Sr2Bi3Sb3 (space group P4mm) was studied in r2SCAN+rVV10, where its formation energy equals -0.48 eV per atom.
LiLuF4 (space group I41/a) was studied in DFT-HSE06, where its calculated band gap Eg equals 10.07 eV. As measured, it has a band gap of 10.4 eV (scheelite, single crystal).
BeTl2Li4Cl12 (space group P1) was studied in r2SCAN+rVV10, where its calculated minimum direct energy gap equals 2.43 eV.
Within DFT-r2SCAN, K2Nb2Si3O12 (space group C2/c) is found to have a net magnetic moment μ of 0.00 μ_B/atom.
Within DFT-HSE06, Ge2Sb2Se3S2 (space group Cm) is found to have a calculated band gap Eg of 0.35 eV.
Within r2SCAN+rVV10, mercury(I) perrhenate (space group P-1) is found to have a volume per atom of 16.6 Å³ per atom.
Ga2ZnZr (space group P4/mmm) was studied in DFT-PBEsol, where its λ × mean-squared phonon energy equals 94 meV² and its electron-phonon-coupling-weighted log-average phonon energy equals 18.3 meV.
Within DFT-r2SCAN, Mg2SbN3 (space group C2/c) is found to have a volume per atom of 10.6 Å³ per atom.
BeCuNb4 (space group P4/mcc) was studied in DFT-r2SCAN, where its net magnetic moment μ equals 0.00 μ_B/atom.
lithium arsenide (space group P63/mmc) was studied in DFT-HSE06, where its volume per atom equals 15.8 Å³ per atom. Measurements on Li3As (P63/mmc) find a volume of 16.27 Å³/atom (diffraction).
Within DFT-r2SCAN, α-quartz-type boron arsenate is found to have a formation energy of -1.79 eV per atom.
Within DFT-r2SCAN, VTaP (space group Pnma) is found to have a solar absorptance of a flat surface of 39 %, a plasmonic quality factor −ε1/ε2 at 633 nm of 0.01, a reflectivity R(λ = 633 nm) of 57 %, a reflectance contrast between polarisations at 633 nm of 3 points and a middle principal plasma frequency normalised by the highest of 0.83.
Within r2SCAN+rVV10, titanyl bromide (space group Imm2) is found to have a density ρ of 4.24 g/cm3, a decomposition energy ΔEd (compound minus competing phases) of 98 meV per atom and a cohesive energy (E_coh) of 4.69 eV per atom. Experiment gives TiOBr2 (phase not stated) a density of 3.42 g/cm³ (293 K).
Within DFT-r2SCAN, GaPdSc (space group Pnma) is found to have a calculated band gap Eg of 0.00 eV.
MgCa3Li8F16 (space group P4/nmm) was studied in DFT-r2SCAN, where its volume per atom equals 10.2 Å³ per atom.
Within DFT-PBEsol, Sr3Li3H7I2 (space group P4mm) is found to have a frequency of the most intense infrared-active mode of 775 1/cm, a maximum IR mode intensity of 4551 km/mol per formula unit, a volume-normalized sum of all IR mode intensities of 70.36 km/mol per Å³, a fraction of the total IR intensity in the strongest line of 24 % and a maximum phonon frequency ω_max at the Gamma point (no NAC) of 1120 1/cm.